Calculated properties

1. C14 Laves phase CaLi2 [P63/mmc]: PET-OMat-S (machine-learned potential) arithmetic mean of the Voigt and Reuss shear moduli 3.86 GPa, Young's modulus (Voigt–Reuss–Hill average) 10.55 GPa, elastic stiffness constant C<sub>11</sub> 19.29 GPa, elastic stiffness constant C<sub>12</sub> 11.60 GPa, elastic stiffness constant C<sub>13</sub> 8.53 GPa, elastic stiffness constant C<sub>33</sub> 20.97 GPa
2. Na3As-type Li<sub>3</sub>P: DFT-PBEsol bulk elastic modulus 41 GPa [experimental value: bulk modulus 30 GPa (hexagonal Na3As-type, powder, 300 K, XRD pressure-volume data)]
3. body-centered cubic Pb: DFT-PBE atomic volume 33 A^3/atom [experimental value: Pb (Fm-3m): volume 30.33 Å³/atom (diffraction)]
4. Ga<sub>2</sub>TeSe [Cm, monoclinic], +4.5% shear strain between [100] and [010]: PBE+D3(BJ) DOS near E<sub>F</sub> (about ±0.2 eV) 0.018 states/eV per atom, elastic strain energy 4.267 meV/atom, shear stress 1.142 GPa
5. Sn5SbAs6 [Cm]: DFT-r2SCAN (remark: doubtful: it includes the strain energy of another functional's geometry) ΔH<sub>f</sub> 0.0 eV per atom
6. TiSiO<sub>4</sub> [P-6m2, hexagonal], +1% uniaxial strain along [1-100]: DFT (LDA) atomic volume 20 A^3/atom
7. InGaAl4N6 [Cm], -2.25% uniaxial strain along [100], other dimensions held: DFT-PBEsol calculated direct gap E<sub>g</sub>,dir 2.467 eV
8. Ge<sub>2</sub>VSbTe<sub>5</sub> [P3m1, trigonal], -1.6% biaxial strain in the (0001) plane: DFT (LDA) DOS near E<sub>F</sub> (about ±0.2 eV) 0.467 states/eV per atom, spin polarization near the Fermi level 91.75 %, highest spin magnetic moment among all atomic sites 1.943 μ_B
9. HfN [F-43m, cubic]: PET-OMat-S (machine-learned potential) atomic volume 15 A^3/atom [experimental value: HfN (Fm-3m): volume 11.53 Å³/atom (diffraction)]
10. GaYN<sub>2</sub> [P-4m2, tetragonal]: DFT-PBEsol cell length a 3.457 angstrom, c lattice constant 4.833 angstrom, density ρ 5.367 g/cc, average nearest-neighbor distance 2.064 angstrom
11. tetragonal K2SnBr6 [P4/mnc], -2.4% biaxial strain in the (001) plane: DFT-PBE elastic strain energy 1.757 meV/atom, mean in-plane stress σ<sub>∥</sub> (positive = tensile) -0.323 GPa
12. SnHf<sub>3</sub>O<sub>8</sub> [Pmm2, orthorhombic]: DFT-PBEsol calculated energy gap 2.8 eV